Q: What does SCAN give for ordered In$_{0.5}$Ga$_{0.5}$Sb$_{0.75}$As$_{0.25}$ (space group Cm, No. 8) (1 + 1 superlattice)?
A: The calculated VBM–CBM gap is 0.0 eV.

Task: estimate the AM05 result for AuNiPdGe (space group P3m1, No. 156).
Answer: calculated VBM–CBM gap 0.0 eV

Task: estimate the DFT-r2SCAN result for Zr$_{2}$CN (space group P-6m2, No. 187).
Answer: calculated VBM–CBM gap 0.0 eV

Task: estimate the DFT-PBEsol result for a sheet of SnS$_{2}$ (two layers, parallel, S over a deeper S).
Answer: calculated VBM–CBM gap 1.4 eV

Task: estimate the DFT (LDA) result for Mn2CoNiSi2 (space group P-6m2) (1 + 1 superlattice).
Answer: calculated VBM–CBM gap 0.0 eV

Q: What does PBE+D3(BJ) give for Al2B2N2AsP (space group P-6m2) (2 + 2 superlattice)?
A: The calculated VBM–CBM gap is 0.0 eV.

Task: estimate the DFT-PBE result for Ca$_{4}$AsPO (space group I4mm, No. 107) (1 + 1 superlattice).
Answer: calculated VBM–CBM gap 1.2 eV

Q: What does HSE06@PBE give for a sheet of SnSe$_{2}$?
A: The calculated VBM–CBM gap is 1.4 eV.

Q: What does HSE06@PBE give for ordered W$_{0.5}$Mo$_{0.5}$Se$_{0.5}$S$_{0.5}$Te (space group P3m1, No. 156) (2 + 2 superlattice)?
A: The calculated VBM–CBM gap is 0.6 eV.

Q: What does PBE+D3(BJ) give for a sheet of NbOS (two layers, parallel, O over a hollow)?
A: The calculated VBM–CBM gap is 0.0 eV.

In the lab, GaAs0.5P0.5 (alloy, F-43m) shows a band gap of 2.0 eV (300 K).
Q: What does DFT-PBE give for ordered GaAs$_{0.5}$P$_{0.5}$ (space group P-4m2, No. 115) (2 + 2 superlattice)?
A: The calculated VBM–CBM gap is 0.8 eV.

Q: What does DFT-PBE give for Bi$_{4}$O$_{4}$TeS (space group P4/nmm, No. 129) (2 + 2 superlattice)?
A: The calculated VBM–CBM gap is 0.0 eV.

Q: What does DFT-PBE give for NbSF$_{2}$ (space group P4/mmm, No. 123)?
A: The calculated VBM–CBM gap is 0.0 eV.

Q: What does HSE06+D3(BJ) give for a sheet of Bi$_{2}$SSe$_{2}$ (two layers, parallel, Se over Se)?
A: The calculated VBM–CBM gap is 1.2 eV.

Q: What does DFT-HSE06 give for Ga4PAs2Sb (space group Amm2) (remark: doubtful: the step to a band edge, which was taken from another method's bands, may not hold here)?
A: The calculated VBM–CBM gap is 0.0 eV.

Q: What does DFT-PBEsol give for ordered Na$_{0.5}$Li$_{0.5}$AlS$_{2}$ (space group P3m1, No. 156) (1 + 1 superlattice)?
A: The calculated VBM–CBM gap is 0.3 eV.

Task: estimate the HSE06@PBE result for ordered MoSSe$_{0.75}$Te$_{0.25}$ (space group Pm, No. 6).
Answer: calculated VBM–CBM gap 1.1 eV

As measured, Ga0.5In0.5Sb (alloy, F-43m) has a band gap of 0.43 eV.
Task: estimate the DFT-PBE result for CuAu-ordered Ga$_{0.5}$In$_{0.5}$Sb (space group P-4m2, No. 115).
Answer: calculated VBM–CBM gap 0.0 eV

Task: estimate the GLLB-SC result for a sheet of CdI$_{2}$ (two layers, parallel, I over I).
Answer: calculated VBM–CBM gap 3.7 eV

Task: estimate the DFT (LDA) result for NaInSe$_{2}$ (space group I-42d, No. 122).
Answer: calculated VBM–CBM gap 1.3 eV

Task: estimate the HSE03 result for ZrCrCN (space group P3m1).
Answer: calculated VBM–CBM gap 0.0 eV

Task: estimate the PBE0@PBE result for BNbO$_{4}$ (space group I4$_{1}$/amd, No. 141).
Answer: calculated VBM–CBM gap 5.5 eV

Task: estimate the DFT-PBEsol result for HfNbCN (space group R3m) (4 + 4 superlattice).
Answer: calculated VBM–CBM gap 0.0 eV

Task: estimate the SCAN result for ScTaRu$_{2}$ (space group Fm-3m, No. 225).
Answer: calculated VBM–CBM gap 0.0 eV